First-principles data

At the PET-MAD-S 1.6 (machine-learned potential) level, InBN2 [P-4m2] shows an elastic stiffness constant C44 of 89.27 GPa, a ν (Hill average) of 0.302, a longitudinal sound velocity v_l (polycrystalline) of 7.441 km s⁻¹, a transverse sound velocity v_t of the polycrystalline aggregate of 3.960 km s⁻¹ and a Debye temperature (elastic) of 612.6 K.
At the SevenNet-0 (machine-learned potential) level, Cu2Nb [I4/mmm] shows an elastic stiffness constant C44 of 71.33 GPa, a ν (Hill average) of 0.391, a longitudinal sound velocity v_l (polycrystalline) of 4.170 km s⁻¹, a transverse sound velocity v_t of the polycrystalline aggregate of 1.766 km s⁻¹ and a Debye temperature (elastic) of 246.3 K.
According to PET-OMat-S (machine-learned potential), W5Nb4 [P-3m1] has an elastic stiffness constant C44 of 81.90 GPa, a ν (Hill average) of 0.359, a longitudinal sound velocity v_l (polycrystalline) of 4.850 km s⁻¹, a transverse sound velocity v_t of the polycrystalline aggregate of 2.271 km s⁻¹ and a Debye temperature (elastic) of 295.9 K.
At the PET-MAD-S 1.6 (machine-learned potential) level, Rb2PtF4Cl2 [I4/mmm] shows an elastic stiffness constant C44 of 9.08 GPa, a ν (Hill average) of 0.272, a longitudinal sound velocity v_l (polycrystalline) of 2.670 km s⁻¹, a transverse sound velocity v_t of the polycrystalline aggregate of 1.494 km s⁻¹ and a Debye temperature (elastic) of 181.2 K.
At the PET-OMat-S (machine-learned potential) level, AuTa8 [I4/mmm] shows an elastic stiffness constant C44 of 74.94 GPa, a ν (Hill average) of 0.366, a longitudinal sound velocity v_l (polycrystalline) of 4.006 km s⁻¹, a transverse sound velocity v_t of the polycrystalline aggregate of 1.840 km s⁻¹ and a Debye temperature (elastic) of 234.8 K.
According to optB88-vdW, In2AgAsSe2 [I-4m2] has an elastic stiffness constant C44 of 15.06 GPa, a ν (Hill average) of 0.366, a longitudinal sound velocity v_l (polycrystalline) of 3.450 km s⁻¹, a transverse sound velocity v_t of the polycrystalline aggregate of 1.585 km s⁻¹ and a Debye temperature (elastic) of 171.8 K.
At the PET-MAD-S 1.6 (machine-learned potential) level, CaSr7N4 [R3m] shows an elastic stiffness constant C44 of 2.94 GPa and a ν (Hill average) of 0.324.
According to MACE-MPA-0 (machine-learned potential), Al3PdCa3Ge2 [P-62m] has an elastic stiffness constant C44 of 52.50 GPa, a ν (Hill average) of 0.236, a longitudinal sound velocity v_l (polycrystalline) of 5.422 km s⁻¹, a transverse sound velocity v_t of the polycrystalline aggregate of 3.185 km s⁻¹ and a Debye temperature (elastic) of 382.3 K.
At the MACE-MPA-0 (machine-learned potential) level, Zn2Au2La [I4/mmm] shows an elastic stiffness constant C44 of 25.07 GPa, a ν (Hill average) of 0.412, a longitudinal sound velocity v_l (polycrystalline) of 3.039 km s⁻¹, a transverse sound velocity v_t of the polycrystalline aggregate of 1.176 km s⁻¹ and a Debye temperature (elastic) of 143.5 K.
According to MACE-MPA-0 (machine-learned potential), InNiY2 [P4/mmm] has an elastic stiffness constant C44 of 35.26 GPa, a ν (Hill average) of 0.293, a longitudinal sound velocity v_l (polycrystalline) of 4.072 km s⁻¹, a transverse sound velocity v_t of the polycrystalline aggregate of 2.202 km s⁻¹ and a Debye temperature (elastic) of 257.0 K.
At the PET-OMAD-S (machine-learned potential) level, Zr2InC [R3m] shows an elastic stiffness constant C44 of 61.64 GPa, a ν (Hill average) of 0.236, a longitudinal sound velocity v_l (polycrystalline) of 5.331 km s⁻¹, a transverse sound velocity v_t of the polycrystalline aggregate of 3.132 km s⁻¹ and a Debye temperature (elastic) of 395.2 K.
At the GFN1-xTB (tight binding) level, SnSi2Ge3 [I-4m2] shows an elastic stiffness constant C44 of 35.72 GPa, a ν (Hill average) of 0.311, a H_V (empirical estimate) of 4.761 GPa, a longitudinal sound velocity v_l (polycrystalline) of 5.099 km s⁻¹, a transverse sound velocity v_t of the polycrystalline aggregate of 2.668 km s⁻¹ and a Debye temperature (elastic) of 305.8 K.
According to PET-OMAD-S (machine-learned potential), InZnPt2Sr [I-4m2] has an elastic stiffness constant C44 of 28.73 GPa, a ν (Hill average) of 0.378, a longitudinal sound velocity v_l (polycrystalline) of 3.489 km s⁻¹, a transverse sound velocity v_t of the polycrystalline aggregate of 1.545 km s⁻¹ and a Debye temperature (elastic) of 188.2 K.
At the PBEsol level, CdNaSb [P63/mmc] shows an elastic stiffness constant C44 of 10.08 GPa, a ν (Hill average) of 0.274, a longitudinal sound velocity v_l (polycrystalline) of 2.884 km s⁻¹, a transverse sound velocity v_t of the polycrystalline aggregate of 1.609 km s⁻¹ and a Debye temperature (elastic) of 176.6 K. In experiments on CdNaSb (Pnma), the longitudinal speed of sound is 2.836 km/s (ceramic, measured speed of sound) and the transverse speed of sound is 1.56 km/s (at room temperature, by ultrasonic echoes).
According to MACE-MPA-0 (machine-learned potential), InSbO3 [R3m] has an elastic stiffness constant C44 of 8.71 GPa, a ν (Hill average) of 0.389, a longitudinal sound velocity v_l (polycrystalline) of 3.834 km s⁻¹, a transverse sound velocity v_t of the polycrystalline aggregate of 1.635 km s⁻¹ and a Debye temperature (elastic) of 215.9 K.
According to PET-OMAD-S (machine-learned potential), NiRhSi4 [R-3m] has an elastic stiffness constant C44 of 48.07 GPa, a ν (Hill average) of 0.372, a longitudinal sound velocity v_l (polycrystalline) of 6.329 km s⁻¹, a transverse sound velocity v_t of the polycrystalline aggregate of 2.854 km s⁻¹ and a Debye temperature (elastic) of 397.7 K.